First-principles data

CuAlCr4S8 (space group I-4m2, #119), substitutional manganese impurity at the chromium site, 1/8 substitution by r2SCAN+rVV10 → net magnetic moment of the simulation cell (spin only) 23 μ_B, maximum local spin moment 2.750 μ_B
YF3 (space group Pm-3m, #221) by DFT (PBEsol) → static k value 6 [experiment: YF3 (Pnma): static permittivity = 8.573 (along a, 295 K, polarized infrared reflectance)]
Ba2YNbO6 (space group Fm-3m) by DFT (r2SCAN) → E_form -3.5 eV/atom
PtZnSn2 (space group P-3m1, #164), (10-10) face, 11.4 Å slab by DFT (PBEsol) (remark: doubtful: it includes the strain energy of another functional's geometry) → surface energy 0.8 J/m^2
InGa4As3Sb2 (space group Imm2, #44) by DFT (PBE) (remark: doubtful) → Voigt–Reuss–Hill shear modulus 30.97 GPa, isotropic Young's modulus in the Voigt–Reuss–Hill (VRH) scheme 77.14 GPa, isotropic Poisson ratio (VRH) 0.245, theoretical Vickers hardness (Hv, empirical model) 4.676 GPa, isotropic aggregate VP 4.189 km s⁻¹, polycrystalline shear wave velocity 2.433 km s⁻¹
Al4Se3S (space group P3m1, #156), neutral selenium interstitial, 32-atom simulation cell by PBE+D3(BJ) → maximum host-atom displacement 0.861 Å
InGaAsSb (space group R3m) by DFT (PBE) → volume per atom 30 Å^3/atom
W3GeSi5 (space group Imm2, #44) by DFT (PBE) (remark: doubtful) → D(E) averaged from about 0.2 eV below to about 0.2 eV above EF 0.111 states/eV per atom
monoclinic Ga2O3, (100) face, 17.9 Å slab by DFT (r2SCAN) → ionization potential 7.3 eV
Rb3AgAu2C6N6 (space group P-1, #2) by MS2 (remark: doubtful: it includes the strain energy of another functional's geometry) → E_form 0.0 eV/atom
TiMo3C2N2 (space group P3m1) by HSEsol → maximum local spin moment 0.423 μ_B
AuAg (space group R-3m) by revPBE → D(E) averaged from about 0.2 eV below to about 0.2 eV above EF 0.290 states/eV per atom, ⟨vF⟩ 13.18 10⁵ m/s
orthorhombic OsB2, substitutional carbon impurity at the boron site, C doping level: 12.5% by DFT (r2SCAN) → length of lattice vector a 2.866 Å, length of lattice vector b 4.657 Å, c-axis lattice parameter 4.106 Å, ⟨d⟩ from the doped site to its 3 NNs 1.748 Å, volume change per atom -0.666 %
NiCu3 (space group Pmmm, #47) by EAM (force field) → volume per atom 12 Å^3/atom
Sn3Si4 (space group Cm, #8), neutral silicon monovacancy (site 8 of 8), 42-atom simulation cell by DFT (r2SCAN) → D(E) averaged from about 0.4 eV below to about 0.4 eV above EF 0.168 states/eV per atom
CrFeO3 (space group R32) by DFT (PBE) → maximum local spin moment 3.843 μ_B
Ti4Si3Ge (space group Fmmm, #69) by DFT (PBE) (remark: doubtful: it includes the strain energy of another functional's geometry) → E_form -0.5 eV/atom
CrB-type CaSi, (001) face, 3.9 Å slab by DFT (PBEsol) → D(E) averaged from about 0.2 eV below to about 0.2 eV above EF 1.223 states/eV per atom
TaWS3Se (space group P3m1, #156), substitutional arsenic impurity at the selenium site, 1/4 substitution by r2SCAN+rVV10 (remark: doubtful: it includes the strain energy of another functional's geometry) → substitution energy 1.6 eV
WC-type CrC (space group P-6m2), (11-20) surface, 5.3 Å film by optB88-vdW (remark: doubtful) → calculated band gap 0.0 eV
HfO2 (space group P-3m1), sheet, 1 layer by PBE+D3(BJ) → E_form -3.3 eV/atom
CdMgSTe (space group P3m1, #156) by DFT (PBEsol) → E_form -0.7 eV/atom
HfZrSeTe3 (space group P3m1, #156), substitutional bromine impurity at the tellurium site (site 2 of 6), 1/18 substitution by optB88-vdW → D(E) averaged from about 0.4 eV below to about 0.4 eV above EF 0.285 states/eV per atom
HfZrTiN3 (space group Imm2, #44), neutral hafnium monovacancy, 30-atom simulation cell by DFT (PBE) → mean outward relaxation of the nearest neighbours around the defect 0.090 Å, maximum host-atom displacement 0.178 Å
In2GaSb3 (space group P3m1, #156), substitutional mercury impurity at the indium site (site 2 of 2), 1/8 substitution by AM05 → D(E) averaged from about 0.4 eV below to about 0.4 eV above EF 0.150 states/eV per atom
SnGeSiN4 (space group P21/m), Ga substituting for Sn, 1 in 4 by DFT (r2SCAN) → net magnetic moment of the simulation cell (spin only) 1 μ_B, maximum local spin moment 0.249 μ_B
fcc Cd by SCAN → D(E) averaged from about 0.2 eV below to about 0.2 eV above EF 0.379 states/eV per atom
InGaAs2 (space group Cm, #8), (010) face, 10.4 Å slab by DFT (PBEsol) → ionization potential 4.9 eV
Si2GeN4 (space group P2_1/m, #11), neutral germanium monovacancy, 28-atom simulation cell by mBJ → net magnetic moment of the simulation cell (spin only) 4 μ_B, maximum local spin moment 0.617 μ_B
TiSiC2 (space group P3m1) by SCAN → calculated widest gap in the density of states around EF 1.377 eV, calculated ε(lowest unoccupied) − ε(highest occupied) 1.377 eV
Ba5CdO6 (space group Pmmm) by SevenNet-l3i5 (machine-learned potential) → maximum zone-centre phonon frequency ω_max of the modelled cell 396.5 1/cm
AlCl3, substitutional cadmium impurity at the aluminum site in a sheet, 1/8 substitution by DFT (r2SCAN) → calculated widest gap in the density of states around EF 5.488 eV, calculated ε(lowest unoccupied) − ε(highest occupied) 0.000 eV